Calculated properties

PET-OMAD-S (machine-learned potential) run on NaSr2LaSe4 (P2/m) finished: lowest zone-center optical phonon frequency (negative if imaginary) = 50.29 cm-1
r2SCAN meta-GGA run on RbKNa2SeS (Imm2) finished: lowest zone-center optical phonon frequency (negative if imaginary) = 54.57 cm-1, mean clamped-ion dielectric constant = 3.410, isotropically averaged refractive index n(λ → ∞) = 1.847
SevenNet-0 (machine-learned potential) run on TiPt2Cu (I4/mmm) finished: lowest zone-center optical phonon frequency (negative if imaginary) = 71.91 cm-1
DFT (PBEsol) run on MgTiRhIn (F-43m) finished: lowest zone-center optical phonon frequency (negative if imaginary) = 156.2 cm-1, optical anisotropy Δn (ne − no) = 0.000
DFT (PBEsol) run on HgO2 (Pa-3) finished: lowest zone-center optical phonon frequency (negative if imaginary) = 36.45 cm-1
PET-MAD-S 1.6 (machine-learned potential) run on sodium tetrathiotantalate (Na3TaS4) (P-43m) finished: lowest zone-center optical phonon frequency (negative if imaginary) = 75.76 cm-1, average κL at 300 K = 2.392 W m-1 K-1, κl,avg (300 K, no isotope scattering) = 2.395 W m-1 K-1
r2SCAN meta-GGA run on GaAl2N3 (Imm2), keeping the ScAl2N3 lattice finished: lowest zone-center optical phonon frequency (negative if imaginary) = 216.5 cm-1, mean clamped-ion dielectric constant = 4.830, isotropically averaged refractive index n(λ → ∞) = 2.198 [experimental value: GaAl2N3 (alloy, P63mc): refractive index 2.174 (film, in the basal plane, prism coupling at 632.8 nm)]
r2SCAN+D3(BJ) run on InSbS3 (C2/m), ε_biax = +1% in the (100) plane, all other strains zero finished: lowest zone-center optical phonon frequency (negative if imaginary) = -38.46 cm-1
r2SCAN meta-GGA run on Hf2TiSiO8 (I-4m2), at 9 GPa finished: lowest zone-center optical phonon frequency (negative if imaginary) = 72.44 cm-1, average κL at 300 K = 5.403 W m-1 K-1, phonon thermal conductivity κph in the plane normal to c at 300 K = 5.473 W m-1 K-1, c-axis lattice thermal conductivity at 300 K = 5.262 W m-1 K-1, κl,avg (300 K, no isotope scattering) = 5.415 W m-1 K-1
DFT (PBEsol) run on LaInGaSn (Pmmm) finished: lowest zone-center optical phonon frequency (negative if imaginary) = 35.41 cm-1
SevenNet-0 (machine-learned potential) run on In3Al2GaSb6 (P31m) finished: lowest zone-center optical phonon frequency (negative if imaginary) = 43.49 cm-1
HSE06 hybrid DFT run on Au4Ag2ZnCd (I4/mmm) finished: lowest zone-center optical phonon frequency (negative if imaginary) = 54.74 cm-1
HSE12 run on Pt2AuAl (P4/mmm) finished: lowest zone-center optical phonon frequency (negative if imaginary) = 95.81 cm-1
r2SCAN+D3(BJ) run on YSeI (Pmmn) finished: lowest zone-center optical phonon frequency (negative if imaginary) = 41.79 cm-1
CHGNet 0.3.0 (machine-learned potential) run on Sr2CuZnO4 (P4/mmm), biaxially strained by +1% in the (001) plane finished: lowest zone-center optical phonon frequency (negative if imaginary) = 21.70 cm-1
r2SCAN meta-GGA run on HfTa2WO10 (P4mm) finished: lowest zone-center optical phonon frequency (negative if imaginary) = -25.13 cm-1